| Compound | Symmetry | Case | Functional | Remark | Result | measured |
|---|---|---|---|---|---|---|
| trigonal Hf3C2N(10-10) slab | P-3m1, no. 164 | 5.6 Å film | PET-OMAD-S (machine-learned potential) | - | surface energy γ 3.91 J m⁻² | - |
| Cu3Sn | Pm-3m | (111) surface, 4.4 Å film | LDA | - | mean density of states in a window of roughly ±0.2 eV centred on EF 0.527 states/eV per atom | - |
| tetragonal Hf5Bi4 | I4/m, no. 87 | - | r²SCAN+D3(BJ) | - | average volume per atom 25.6 Å³/atom | - |
| RuIn3 | - | film, in (100) orientation,, about 10 Å thick, with Tl for the outermost In | PBEsol | - | mean density of states in a window of roughly ±0.2 eV centred on EF 0.740 states/eV per atom; degree of spin polarisation around EF 5.40 %; maximum atom-resolved spin moment 0.447 Bohr magnetons | - |
| tetragonal Yb2Pd2In | P4/mbm, no. 127 | magnesium replacing indium (Mg_In), 1 in 6 | HSE06 | doubtful | mean density of states in a window of roughly ±0.4 eV centred on EF 0.381 states/eV per atom | - |
| monoclinic NiS6F2 | C2/m, no. 12 | cobalt replacing nickel (Co_Ni), 1 in 4 | r²SCAN+rVV10 | not the ground state | net spin magnetization integrated over the cell 9 Bohr magnetons; maximum atom-resolved spin moment 2.648 Bohr magnetons | - |
| La2Pt4NiGa3 | P-4m2 | neutral Ga vacancy (5-fold site), 30-atom cell, from the pure elements | HSE06 | doubtful: it includes the strain energy of another functional's geometry | energy of formation 2.27 eV | - |
| monoclinic SnGe5 | P21, no. 4 | neutral germanium self-interstitial (Ge_i), 24-atom cell, Sn-rich | HSE06 | doubtful: it includes the strain energy of another functional's geometry | energy of formation 2.13 eV | - |
| orthorhombic TaNiTe2 | Pmna, no. 53 | two-dimensional structure, 1 layer | r²SCAN+D3(BJ) | - | mean density of states in a window of roughly ±0.2 eV centred on EF 0.500 states/eV per atom | - |
| Pt3Al | Pm-3m | Sn substituting for Al, 1 in 8 | r²SCAN+SOC | - | mean density of states in a window of roughly ±0.4 eV centred on EF 0.538 states/eV per atom | - |
| rhombohedral Al5P2Sb3 | R3m, no. 160 | neutral phosphorus vacancy (V_P) (site 1 of 2), 70-atom cell | r2SCAN | - | mean radial shift ⟨Δr⟩ of the defect's first neighbours (negative if inward) -0.423 angstrom; displacement d_max of the most displaced host atom 1.711 angstrom | - |
| trigonal MgZn2O3 | P-3m1, no. 164 | - | HSE12s | - | theoretical band-gap energy 4.23 eV | MgZn2O3 (alloy, P63mc): band gap 3.99 eV (film, optical transmission) |